Simulation summary

We ran RPBE on beta-FeB and found that its density of states within about 0.2 eV of the Fermi level is 0.786 states/eV per atom, its spin polarisation near the Fermi level is -68.75 % and its largest spin moment on one atom is 1.269 μB. Experimentally, FeB (Pnma) has an ordered moment of 1.1 μB (for Fe, 4 K, magnetisation).